* BiSbTeSe2 [R3m, #160]: r²SCAN+D3 net spin moment 0.00 μB per atom
* LaOHSe [P4/nmm]: r2SCAN meta-GGA net spin moment 0.00 μB per atom
* EuTiO3 [I4/mcm, #140]: DFT (PBE) net spin moment 0.00 μB per atom; vs measured: saturation moment per atom 1.346 μB (perovskite, slightly tetragonal at low temperature, powder, SQUID magnetometry)
* ZnMnTiO4 [Imma, #74]: r²SCAN+U net spin moment 0.00 μB per atom
* Zr3Ti2PtSn3 [P63/mcm, #193]: r2SCAN meta-GGA net spin moment 0.23 μB per atom
* YRuCdH6 [F-43m, #216]: r2SCAN meta-GGA net spin moment 0.00 μB per atom
* IrO2 [Pa-3, #205]: r2SCAN meta-GGA net spin moment 0.21 μB per atom
* LaNiAs [P-6m2, #187]: r2SCAN meta-GGA net spin moment 0.00 μB per atom
* UO2Cl [Cmcm, #63]: r2SCAN meta-GGA net spin moment 0.00 μB per atom
* Mg2Ni5CuB [I4mm]: r2SCAN meta-GGA net spin moment 0.00 μB per atom
* RbClO4 [C2/m, #12]: r2SCAN meta-GGA net spin moment 0.00 μB per atom
* EuZn2P2 [P-3m1]: r²SCAN+rVV10 net spin moment 1.40 μB per atom; vs measured: saturation moment per atom 1.4 μB (trigonal anti-La2O3 (CaAl2Si2) type, single crystal, in a saturating field, magnetisation versus field)
* Pb3Th2Si3O13 [P63, #173]: r2SCAN meta-GGA net spin moment 0.00 μB per atom
* K3Mg4Se4Br3 [Cmc21, #36]: r²SCANh net spin moment 0.00 μB per atom
* Rb2PbF6 [P-3m1, #164]: r²SCAN+rVV10 net spin moment 0.00 μB per atom
* La2Ac2Ti3O12 [R-3, #148]: r2SCAN meta-GGA net spin moment 0.00 μB per atom
* Y2C [Fd-3m]: r²SCAN+rVV10 net spin moment 0.16 μB per atom
* FeOF [Pca21, #29]: r²SCAN+U net spin moment 0.00 μB per atom
* HoIBr2 [C2/m, #12]: r²SCAN+rVV10 (remark: 4f moments left out) net spin moment 0.00 μB per atom
* MnNiP [Pnma, #62]: DFT (PBE) net spin moment 0.73 μB per atom
* NdIrSi [P213, #198]: DFT (PBE) (remark: 4f moments left out) net spin moment 0.00 μB per atom
* AgBiSnSe3 [P3m1, #156]: HSEsol net spin moment 0.00 μB per atom
* TiH [Pnma, #62]: DFT (PBEsol) net spin moment 0.00 μB per atom
* TlAgCd2Se4 [I-42m, #121]: DFT (PBEsol) net spin moment 0.00 μB per atom
* InAlSiSe4 [I-4, #82]: r2SCAN meta-GGA net spin moment 0.00 μB per atom
* V5O8 [C2/m, #12]: r²SCAN+U net spin moment 0.69 μB per atom
* ZrReTc [R3m]: r2SCAN meta-GGA net spin moment 0.00 μB per atom
* K2Pt [Fm-3m, #225]: r2SCAN meta-GGA net spin moment 0.00 μB per atom
* Eu2SeF2 [P-3m1, #164]: r2SCAN meta-GGA (remark: the magnetic order is undecided) net spin moment 2.80 μB per atom
* LiScBr4 [Pmc21, #26]: r²SCAN+rVV10 net spin moment 0.00 μB per atom
* Fe4Al3CrO12 [R3, #146]: r²SCAN+U net spin moment 0.00 μB per atom
* KMgVO4 [I-4, #82]: r2SCAN meta-GGA net spin moment 0.00 μB per atom